DFT results

When MgZnO2 in P3m1 is calculated with PW91, the calculated smallest direct gap is 1.841 eV. In experiments on MgZnO2 (alloy, P63mc), the band gap is 4.5 eV (film).
We ran GW (G₀W₀@PBE) on wurtzite CdS in P63mc and found that its calculated smallest direct gap is 1.873 eV. When it is measured, the band gap is 2.4 eV (greenockite).
When h-BN in P63/mmc (+3% biaxial strain in the (0001) plane) is calculated with GW (G₀W₀@PBE), the calculated smallest direct gap is 4.790 eV. Measurements on BN (hexagonal (layered), P63/mmc) find a smallest direct gap of 6.42 eV (film, 300 K, photocurrent excitation spectroscopy).
We ran PW91 on sodium zinc arsenide (NaZnAs) in P4/nmm and found that its calculated smallest direct gap is 0.480 eV.
When thallium bismuth sulfide (TlBiS2) in R-3m is calculated with PBE0@PBE, the calculated smallest direct gap is 1.408 eV. Measurements on TlBiS2 (R-3m) find a band gap of 0.4 eV.
We ran HSE06@PBE on indium telluride (InTe) in P63/mmc (+1.6% uniaxial strain along [11-20], other dimensions held) and found that its calculated smallest direct gap is 0.698 eV. In the lab, InTe (P63/mmc) shows a band gap of 1.8 eV (film, 2 layers, scanning tunnelling spectroscopy).
When AlSiGeTaO8 in I-4m2 (-0.5% biaxial strain in the (001) plane) is calculated with r²SCAN, the calculated smallest direct gap is 4.758 eV.
We ran GW (G₀W₀@PBE) on ordered In0.5Ga0.25Al0.25As in Cm and found that its calculated smallest direct gap is 0.960 eV.
We ran HSE06@PBE on cesium oxide (Cs2O) in R-3m (-1% biaxial strain in the (0001) plane) and found that its calculated smallest direct gap is 2.354 eV. Experiment gives unstrained Cs2O (R-3m) a smallest direct gap of 2.2 eV (powder, 4.2 K, optical absorption).
When indium gallium aluminum arsenide (InGaAlAs3) in P3m1 (-4.5% biaxial strain in the (0001) plane) is calculated with revTPSS (remark: doubtful: the gap is so narrow that the bands may be crossed or inverted), the calculated smallest direct gap is 0.039 eV.
When SiO2 in C2 (-1% biaxial strain in the (001) plane) is calculated with GGA-PBE, the calculated smallest direct gap is 5.697 eV. In the lab, unstrained SiO2 (P42/mnm) shows an optical gap of 8.75 eV (single crystal, 290 K, optical absorption threshold).
When a sheet of GaAlO3 is calculated with PBEsol+SOC, the calculated smallest direct gap is 2.273 eV.
When ZnO in P4/mmm (-2.4% biaxial strain in the (001) plane) is calculated with HSE (remark: doubtful: the step to a band edge, which was taken from another method's bands, may not hold here), the calculated smallest direct gap is 3.929 eV. Measurements on unstrained ZnO (wurtzite, P63mc) find a band gap of 3.2 eV.
We ran HSE06@PBE on β-MgCl2 (+1.5% biaxial strain in the (0001) plane, other dimensions held) and found that its calculated smallest direct gap is 6.740 eV. Experiment gives unstrained MgCl2 (R-3m) a band gap of 9.2 eV.
When AlB7N8 in Imm2 (at 3 GPa) is calculated with r2SCAN+rVV10, the calculated smallest direct gap is 3.087 eV.
We ran HSEsol on wurtzite AlN in P63mc (+1.6% biaxial strain in the (10-10) plane) and found that its calculated smallest direct gap is 5.654 eV. Experimentally, unstrained AlN (2H wurtzite, P63mc) has a band gap of 6.3 eV (direct).